{"compound": "ThMo6Se2S6", "space_group": "R-3, No. 148", "system": "temperature: 300", "method": "Boltzmann equation in r2SCAN", "lattice thermal conductivity (κ_xx + κ_yy + κ_zz)/3 at room temperature in r2SCAN [W m-1 K-1]": 3.47, "lowest principal lattice thermal conductivity at room temperature from the phonon Boltzmann equation with r2SCAN force constants [W m-1 K-1]": 3.17, "highest-to-lowest directional ratio of lattice thermal conductivity κ_l at room temperature obtained by solving the BTE with r2SCAN force constants": 1.28, "r2SCAN average phonon linewidth-to-frequency ratio at room temperature [%]": 0.9, "Wigner coherence term as a fraction of the total lattice thermal conductivity at room temperature (r2SCAN, Boltzmann transport) [%]": 3.59}
{"compound": "K2Na5F(01-14) slab", "space_group": "P-3m1, No. 164", "method": "r2SCAN", "work function Φ [eV]": 2.45}
{"compound": "PaNb3O6", "space_group": "R-3, No. 148", "method": "r2SCAN", "volume per atom [Å³/atom]": 15.0}
{"compound": "Sr3AgHBrF3", "space_group": "Imm2, No. 44", "method": "r2SCAN, without spin-orbit coupling, over all directions", "electron effective mass [mₑ]": 0.75}
{"compound": "SiO2", "space_group": "P4_122, No. 91", "method": "r2SCAN", "volume per atom [Å³/atom]": 14.3, "expt.": "SiO2 (P3221): volume = 12.55 Å³/atom (diffraction)"}
{"compound": "In4GeS8", "space_group": "F-43m, No. 216", "method": "r2SCAN+rVV10", "volume per atom [Å³/atom]": 22.5}
{"compound": "Ca2TiNbO6", "space_group": "P2_1/c, No. 14", "method": "r2SCAN", "modulus of elasticity in shear [GPa]": 99, "Young's modulus E [GPa]": 252}
{"compound": "CuInTeS", "space_group": "I2_12_12_1, No. 24", "method": "Boltzmann equation in r2SCAN+rVV10", "Wigner coherence term as a fraction of the total lattice thermal conductivity at room temperature (r2SCAN, Boltzmann transport) [%]": 1.45, "highest-to-lowest directional ratio of lattice thermal conductivity κ_l at room temperature obtained by solving the BTE with r2SCAN force constants": 1.33, "lowest principal lattice thermal conductivity at room temperature from the phonon Boltzmann equation with r2SCAN force constants [W m-1 K-1]": 4.57, "mean fractional phonon linewidth at room temperature from r²SCAN Boltzmann transport calculations [%]": 1.88, "average lattice thermal conductivity at room temperature (r2SCAN+rVV10) [W m-1 K-1]": 5.5}